How well do first-principles methods describe K2Pt(CN)4Cl2 (P21/c)?

### Volume
| source | value | notes |
|---|---|---|
| r²SCAN | 20.17 Å³/atom | calculated |
| measured | 20.15 Å³/atom | diffraction |